Computed values

formula, space group, system, theory, remark, result, measured
CuNi2Co3, "P3m1, No. 156", -, DFT (r2SCAN), -, magnetic moment 1.1 μB per atom, -
C3H6S, "P21/c, No. 14", P = 1.5 GPa, r²SCAN+D3(BJ), -, volume 9 Å³ per atom, -
SnNbZrS6, "P3m1, No. 156", -, rev-vdW-DF2, -, formation energy -1.1 eV per atom, -
CoAg4Cu3, P3m1, -, EAM (force field), without LO-TO splitting, highest zone-center phonon 231 cm⁻¹, -
Ga2Se2Te, "I41md, No. 109", (100) plane strained biaxially by +1%, hybrid DFT (HSE06), -, volume 30 Å³ per atom, unstrained Ga2Se2Te (I41md): volume 28.26 Å³/atom (diffraction)
ZrW3S7Te, "P3m1, No. 156", -, GFN1-xTB (tight binding), doubtful: it relaxed to a cell whose proportions differ from the given one's by over 8%, elastic constant C33 97.37 GPa; elastic constant C44 12.07 GPa; Poisson's ratio (Hill average) 0.281, -
Rb3SbO4, Imm2, on the lattice of Cs3SbO4, DFT (r2SCAN), -, electron effective mass 0.48 electron masses, -
Cu3CaSi2, "P6/mmm, No. 191", -, vdW-DF-cx, -, density of states within about 0.2 eV of the Fermi level 0.361 states/eV per atom, -